Calculated properties

crystal  symmetry  case  expt.  method  remark  result
antifluorite dilithium oxide  -  under biaxial strain of +2.4% in the (110) plane  -  AM05  -  energy relative to the unstrained cell 4.924 meV/atom; mean in-plane stress, positive in tension 4.064 GPa
ScRuGa  #189  -  -  PET-OMat-S (machine-learned potential)  -  bulk modulus 133 GPa
Sn2Sb2Te2Se3  Cm  -  -  DFT (r2SCAN)  -  highest zone-centre vibration of the computed cell 180.9 cm⁻¹
ZrV3C4  #221  -  -  DFT-PBEsol  -  formation energy -0.45 eV/atom
Rb2CaZnF6  Fm-3m  -  -  hybrid DFT (HSE06)  -  calculated band gap 8.00 eV
wolframite-type gallium orthotantalate  -  -  -  HSE06+BSE  -  refractive index at 589 nm with excitons 2.265
Zr4Pt3NiGe4  #160  -  -  DFT (r2SCAN)  -  density 9.510 g/cm³; mean distance to the nearest neighbour 2.608 Å; lattice constant a 4.313 Å; lattice constant c 42.25 Å; mean distance from the Zr site to its first shell of neighbours 2.736 Å
NaLiSrSiO4  #82  -  -  MACE-MPA-0 (machine-learned potential)  -  formation energy -2.70 eV/atom
Sr4SiGeO8  #22  -  -  hybrid DFT (HSE06)  -  formation energy -2.83 eV/atom
Hf4N2AsTe  #187  fixed Hf4C2AsTe cell  -  BEEF-vdW  -  calculated band gap 0.00 eV
BaCuAlSi2  I-4m2  -  -  DFT-PBEsol  -  volume 19.2 Å³/atom
Ga3Al2As4Sb  #160  -  -  PET-OMat-S (machine-learned potential)  without LO-TO splitting  highest zone-center phonon 357 cm-1
TlSeS  #14  -  -  ωB97X  -  calculated smallest direct gap 6.090 eV
CdZn3O4  #115  -  -  MACE-MPA-0 (machine-learned potential)  -  lowest optical phonon at the zone centre (negative if imaginary) 66.22 cm⁻¹
filled beta-cristobalite-type CsTaN2  -  -  a = 8.779 Å (293 K, powder X-ray diffraction)  hybrid DFT (HSE06)  -  density 6.482 g/cm³; mean distance to the nearest neighbour 2.363 Å; lattice constant a 8.882 Å; mean distance from the Ta site to its 4 nearest neighbours 1.923 Å
Zr2Sn  #139  -  -  DFT-PBEsol  -  density of states within about 0.2 eV of the Fermi level 0.816 states/eV per atom; mean Fermi velocity 2.807 10⁵ m/s; shear modulus (Hill average) 46.76 GPa; Young's modulus (Hill average) 123.0 GPa; elastic constant C11 149.4 GPa; elastic constant C12 116.9 GPa
Li4CuNI2  Immm  -  -  r2SCAN+rVV10  -  formation energy -0.93 eV/atom
Hf2Ni2Sn  #65  -  -  PET-OMat-S (machine-learned potential)  without LO-TO splitting  highest zone-center phonon 245 cm-1
GdSnN  #129  at p = 1 GPa  -  hybrid DFT (HSE06)  -  volume 22.4 Å³/atom
GaAl2P2As  #156  at p = 2 GPa  -  DFT (r2SCAN)  -  calculated band gap 1.68 eV
TiCuZnAl  #216  -  -  SevenNet-l3i5 (machine-learned potential)  -  lowest optical phonon at the zone centre (negative if imaginary) 150.5 cm⁻¹
Na3Sr3AsSb2  #189  -  -  DFT-PBEsol  -  elastic constant C13 18.78 GPa; elastic constant C33 69.12 GPa; elastic constant C44 27.24 GPa; Poisson's ratio (Hill average) 0.205; longitudinal speed of sound in a polycrystal 4.014 km/s; transverse speed of sound in a polycrystal 2.444 km/s
Mg2MoO5  #63  -  -  r2SCAN+D3(BJ)-ATM  without LO-TO splitting  highest zone-center phonon 865 cm-1
Rb2NbMnF6  #225  -  -  DFT-PBEsol  -  bulk modulus 70 GPa
GeBi2Te4  #166  -1.5% [0001] uniaxial strain, lateral dimensions fixed  unstrained GeBi2Te4 (trigonal, R-3m): band gap 0.19 eV  DFT (LDA)  -  calculated band gap 0.50 eV
Sr2NiO2F2  #139  -  -  DFT-PBEsol  -  formation energy -2.70 eV/atom
KInS2  #160  -  KInS2 (C2/c): volume 27.91 Å³/atom (diffraction)  DFT-PBEsol  -  volume 23.6 Å³/atom
Zr2TaCN  #5  -  -  HSE12s  -  density of states within about 0.2 eV of the Fermi level 0.267 states/eV per atom
FeCo2Sb  #139  under biaxial strain of -1% in the (001) plane  -  PBEsol+DMFT  -  calculated band gap 0.00 eV
Rh3Al2In  P4/mmm  -  -  DFT (r2SCAN)  -  formation energy -0.94 eV/atom
TiAl2Si  #119  -  -  MACE-MPA-0 (machine-learned potential)  without LO-TO splitting  highest zone-center phonon 331 cm-1
W8Al3C  #89  -  -  DFT-PBEsol  -  density of states within about 0.4 eV of the Fermi level 0.629 states/eV per atom; shear modulus (Hill average) 109.3 GPa; Young's modulus (Hill average) 287.8 GPa; highest zone-centre vibration of the computed cell 579.5 cm⁻¹; Poisson's ratio (Hill average) 0.316; longitudinal speed of sound in a polycrystal 5.170 km/s